First-principles data

When tetragonal Li2Zn2AsP in P-4m2, no. 115 ((2,2) superlattice) is calculated with PET-MAD-S 1.6+D3(BJ) (machine-learned potential), the formation energy per atom is -0.67 eV per atom.

When WRuN in R3m is calculated with LDA, the formation energy per atom is -0.31 eV per atom.

We ran PBEsol on Ca2PI in R-3m and found that its formation energy per atom is -1.51 eV per atom.

When zinc-blende ZnS in F-43m is calculated with PBE, the formation energy per atom is -0.82 eV per atom. Experimentally, it has a formation enthalpy of -205.98 kJ/mol, or -1.0674 eV/atom (sphalerite, 298.15 K).

We ran TPSS on orthorhombic Al3P2As in Imm2, no. 44 and found that its formation energy per atom is -0.59 eV per atom.

When trigonal GaBP2 in P3m1, no. 156 is calculated with PBEsol, the formation energy per atom is -0.15 eV per atom.

When trigonal RuAgCu2 in P3m1, no. 156 is calculated with SevenNet-0 (machine-learned potential), the formation energy per atom is 0.28 eV per atom.

When orthorhombic TaVN2 in Imm2, no. 44 is calculated with SevenNet-0 (machine-learned potential), the formation energy per atom is -0.98 eV per atom.

When trigonal ZrNbCN in P3m1, no. 156 is calculated with PET-MAD-S 1.6 (machine-learned potential), the formation energy per atom is -1.24 eV per atom.

When A15 V3Si in Pm-3n is calculated with r2SCAN, the formation energy per atom is -0.50 eV per atom. Measurements on it find a formation enthalpy of -185.6 kJ/mol (powder, calorimetry).

We ran PET-OMat-S (machine-learned potential) on tetragonal InBN2 in P-4m2, no. 115 and found that its formation energy per atom is 0.01 eV per atom.

We ran PW91 on rhombohedral TiWC in R3m, no. 160 and found that its formation energy per atom is -0.42 eV per atom.

When rhombohedral VNbCN in R3m, no. 160 is calculated with PBEsol, the formation energy per atom is -0.87 eV per atom.

When vacancy-ordered double perovskite rubidium hexachlorostannate is calculated with PBEsol, the formation energy per atom is -1.55 eV per atom. Experiment gives it a formation enthalpy of -1529 kJ/mol (powder, 298 K, solution calorimetry).

We ran PBEsol on cubic NbWMo2 in Fm-3m, no. 225 and found that its formation energy per atom is -0.11 eV per atom.

When tetragonal SnGe4Si in I-4m2, no. 119 is calculated with r2SCAN, the formation energy per atom is 0.05 eV per atom.